Simulation summary

Task: estimate the PBE result for CuO(101) surface in #131 (d_slab = 10.3 Å).
Answer: near-Fermi-level density of states (DOS, window half-width ≈ 0.2 eV) 0.618 states/eV per atom

Q: What does AM05 give for CuRuWTi(110) surface in #99 (d_slab = 4.4 Å)?
A: The near-Fermi-level density of states (DOS, window half-width ≈ 0.2 eV) is 0.908 states/eV per atom.

Q: What does WC give for Cd4Se3S in P-43m?
A: The maximum zone-centre phonon frequency ω_max of the modelled cell is 275.3 cm-1.

Task: estimate the HSE06@PBE result for BiK2SbO6 in #146.
Answer: calculated E_gap 2.84 eV

Task: estimate the r2SCAN+D3(BJ) result for ordered ZnS0.5Se0.5(11-20) surface in #156 (d_slab = 5.8 Å).
Answer: surface formation energy 0.59 J m-2

Task: estimate the r2SCAN result for Ir2W3Ti3 in #25.
Answer: near-Fermi-level density of states (DOS, window half-width ≈ 0.4 eV) 0.670 states/eV per atom

When Nb2O5 (C2/c) is measured, the volume is 11.91 Å³/atom (diffraction).
Q: What does PBE give for Nb2O5 in #65?
A: The V/N is 14.1 Å³ per atom.

Task: estimate the WC result for the Mo_Hf defect (site 5 of 5) in TiHf7C4N4 in #25 (1 of 14 replaced).
Answer: near-Fermi-level density of states (DOS, window half-width ≈ 0.4 eV) 0.256 states/eV per atom

Task: estimate the PBE+D3(BJ) result for N substituting for S (next to 3 V) in ScVS2Se2 in P3m1 (1 in 8).
Answer: cell parameter a 3.325 angstrom, c-axis lattice parameter 12.36 angstrom, mean dopant–neighbour distance over the 3 closest atoms 1.959 angstrom and relative change in mean atomic volume -1.210 %

Q: What does PBE give for Al4TaTi(010) surface in #38 (d_slab = 7.7 Å) (remark: doubtful: it includes the strain energy of another functional's geometry)?
A: The surface formation energy is 1.73 J m-2.

In experiments on undoped LiInO2 (tetragonal, I41/amd), the band gap is 4.0 eV (powder, UV-vis diffuse reflectance).
Q: What does PBE give for Zn substituting for In in LiInO2 in I41/amd (1 in 8) (remark: doubtful)?
A: The calculated max. energy gap near EF is 1.761 eV.

Q: What does LDA give for the N_O defect (site 1 of 3) in GeTi3O8 in #21 (doped with 12.5% nitrogen)?
A: The calculated max. energy gap near EF is 1.430 eV and the calculated ε(lowest unoccupied) − ε(highest occupied) is 0.000 eV.

Q: What does PBEsol give for ordered Zr0.5Ti0.5O2(100) surface in #12 (d_slab = 10.1 Å)?
A: The surface formation energy is 1.19 J m-2.

Experiment gives BiSbSe2Te (tetradymite solid solution, R-3m) a band gap of 0.3 eV (77 K, scanning tunneling spectroscopy).
Q: What does rSCAN give for BiSbSe2Te in #10?
A: The calculated minimum direct band gap is 0.514 eV.

Task: estimate the rev-vdW-DF2 result for a sheet of ordered WSe1.5Te0.5 in #12 (2L) (remark: doubtful).
Answer: CBM effective mass 0.50 m_e

Q: What does PBE+D3(BJ) give for a sheet of GaIn2Se2S in #8 (2L) (remark: doubtful)?
A: The EA is 4.35 eV.

Task: estimate the SevenNet-l3i5 (machine-learned potential) result for the (10-10) surface of Ni2In3 in P-3m1 (7.5 Å film).
Answer: surface formation energy 0.94 J m-2

Task: estimate the PBE result for AuP2I in #51.
Answer: ΔEf 0.08 eV atom⁻¹

Q: What does PBE+D3(BJ) give for Cd3Br2Cl4 in #2?
A: The density is 4.424 g/cm³, the average nearest-neighbor distance is 2.678 angstrom, the cell parameter a is 6.493 angstrom, the lattice constant b is 6.751 angstrom, the c-axis lattice parameter is 6.757 angstrom and the mean Cl–neighbor distance (3 nearest neighbors) is 2.664 angstrom.

Q: What does MACE-MPA-0 (machine-learned potential) give for Al6AuPtLa2 in #8?
A: The modulus of rigidity (Hill average) is 46.13 GPa, the VRH Young's modulus is 117.6 GPa, the Poisson's ratio (Voigt–Reuss–Hill average) is 0.275, the longitudinal sound speed in the polycrystalline material is 4.719 km s⁻¹, the speed of sound (shear waves, polycrystal) is 2.630 km s⁻¹ and the elastic Debye temperature θD is 317.5 K.

Q: What does revPBE give for the Ta_Zr defect in ordered Hf0.75Zr0.25O2 in #115 (1 of 4 replaced) (remark: doubtful: it includes the strain energy of another functional's geometry)?
A: The ΔE_sub is 3.35 eV.

Q: What does PBE give for ZrHfSr2O6 in #123?
A: The incompressibility is 158 GPa.

Q: What does BLYP give for MgGeCS in #25 (remark: doubtful)?
A: The hole effective mass mh* harmonically averaged over directions is 0.807 m_e.

Q: What does PBEsol give for AlGa4P4As(11-20) surface in #160 (d_slab = 5.8 Å)?
A: The surface formation energy is 0.90 J m-2.